Computed values

| formula | symmetry | case | method | remark | calculated electronic band gap [eV] | experiment |
|---|---|---|---|---|---|---|
| kyanite (Al$_2$SiO$_5$) | - | - | DFT (PBE) | - | 5.40 | band gap = 9.4 eV (kyanite, 300 K, normal-incidence specular reflectance) |
| tetragonal SnSi$_3$Ge$_4$ | P-4m2 | - | HSEsol | - | 0.73 | - |
| rhombohedral InGa$_3$Sb$_4$ | R3m | - | DFT-LDA | - | 0.00 | Ga0.75In0.25Sb (alloy, F-43m): band gap = 0.5 eV (polycrystal, 300 K, electrical and optical) |
| hexagonal AlLu$_2$ScO$_6$ | P-6m2 | - | DFT (PBE) | - | 2.93 | - |
| rhombohedral Cu$_3$KO$_2$ | R-3m | - | LDA (VWN) | - | 1.27 | - |
| rhombohedral SnSTe | R3m | - | HSE06+D3(BJ)-ATM | - | 0.00 | - |
| hexagonal GaInY$_2$O$_6$ | P-6m2 | pressurized to 8 GPa | DFT (PBEsol) | - | 2.55 | - |
| hexagonal Co$_6$ZrSi$_2$Ge$_4$ | P-6m2 | - | DFT (PBE) | - | 0.00 | - |
| NaCl-type SrTe | - | biaxially strained by -3.6% in the (111) plane, cell otherwise fixed | PBE0 | - | 2.74 | unstrained SrTe (Fm-3m): smallest direct gap = 3.6 eV (optical spectroscopy) |
| monoclinic PtP$_2$SnSe$_6$ | C2 | under uniaxial strain of +1% in the [001] direction, other dimensions fixed | HSE06@PBE | - | 1.12 | - |
| hexagonal InAl$_3$N$_4$ | P6$_3$mc | ε$_{biax}$ = +1% in the (0001) plane | HSE06@PBE | - | 3.83 | - |
| orthorhombic Ga$_2$PAs | Pmn2$_1$ | ε$_{biax}$ = -2% in the (001) plane | GW (G0W0@PBE) | doubtful: the k-points may have missed a band edge, or a crossing of bands | 1.73 | unstrained Ga2PAs (alloy, F-43m): band gap = 2.0 eV (300 K) |
| orthorhombic Zr$_2$LaKO$_6$ | Pmm2 | in the unit cell of KLaTi$_2$O$_6$ | r2SCAN meta-GGA | - | 3.86 | - |
| tetragonal TaO$_2$Cl | P4/mmm | - | HSE06@PBE | - | 2.99 | - |
| cubic GaAl$_3$P$_4$ | P-43m | under uniaxial strain of +1.5% in the [001] direction, other dimensions fixed | DFT (PBE) | - | 1.63 | - |
| FeCuIr4Se8 | F-43m | - | DFT (PBEsol) | not the ground state | 0.00 | - |
| HfTi2ZrO8 | Pmm2 | +3.6% shear strain between [010] and [001] | DFT (PBEsol) | - | 2.05 | - |
| trigonal Ir$_2$Co | P-3m1 | - | r2SCAN meta-GGA | - | 0.00 | - |
| orthorhombic SiTeO$_4$ | Cmmm | - | HSE06@PBE | - | 1.18 | - |
| B20 OsSi | - | - | PW91 | - | 0.48 | band gap = 0.34 eV (cubic FeSi type, 300 K) |
| trigonal Sc$_2$BiLaO$_6$ | P-3m1 | - | PBEsol0 | - | 3.06 | - |
| trigonal MoSeS | P-3m1 | under uniaxial strain of -1.5% in the [11-20] direction, other dimensions fixed | HSE06@PBE | - | 1.22 | MoSeS (P3m1): band gap = 1.96 eV (film, 1 layer, 13 K, scanning tunnelling spectroscopy) |
| β-FeB | - | ε$_{biax}$ = +0.8% in the (001) plane | r2SCAN meta-GGA | - | 0.00 | unstrained FeB (Pnma): band gap = 0 eV (a metal, no gap) |
| orthorhombic Sn$_3$GeO$_8$ | Pmmm | ε$_{biax}$ = -1% in the (001) plane | DFT-LDA | - | 0.65 | - |
| rhombohedral NbTiCGe | R3m | - | DFT-LDA | - | 0.00 | - |
| tetragonal PtS | - | - | DFT-LDA | - | 0.50 | optical gap = 0.8 eV (298 K) |
| tetragonal Ni$_3$Co | I4/mmm | uniaxially strained by +2% along [001] | WC | - | 0.00 | - |
| rhombohedral NbVSiN | R3m | pressurized to 3 GPa | r2SCAN meta-GGA | - | 0.00 | - |
| FeNiP2Cl2 | Pm | at 6 GPa | DFT-LDA | - | 0.00 | - |
| MgZnTe2 | P3m1 | +1% biaxial strain in the (0001) plane | HSE06 hybrid DFT | - | 2.03 | - |
| hexagonal WGe | P-6m2 | - | PBEsol+SOC | - | 0.00 | - |
| orthorhombic HgAg$_2$Sr | Cmcm | uniaxially strained by +3.6% along [001] | DFT-LDA | - | 0.00 | - |